GGA-PBEsol predicts that BaMoS4 [I41/a] (-3% uniaxial strain along [001]) has a directional harmonic mean hole mass ⟨1/m_h*⟩⁻¹ of 1.105 m_e, an E(ε) − E(0) of 2.657 meV/atom and a longitudinal stress in uniaxial tension (+) or compression (−) of -0.971 GPa.
r²SCAN predicts that Ta₂V₃CN₄ [P3m1] (+2.4% biaxial strain in the (10-10) plane) has a density of states within about 0.2 eV of the Fermi energy of 0.373 states/eV per atom, an E(ε) − E(0) of 25.80 meV/atom and an average in-plane stress (tensile positive) of 17.28 GPa.
r²SCAN predicts that MgY₂GeS₆ [P6̄m2] (at 2 GPa) has a density of states within about 0.2 eV of the Fermi energy of 0.371 states/eV per atom.
GGA-PBEsol predicts that PtFe [P4/mmm] (on the lattice of NiFe) has a magnetization M of 1.12 Bohr magnetons per atom. Experiment gives unstrained Fe0.5Pt0.5 (alloy, Fm-3m) a saturation moment per atom of 1.48 μB (4.2 K, magnetization).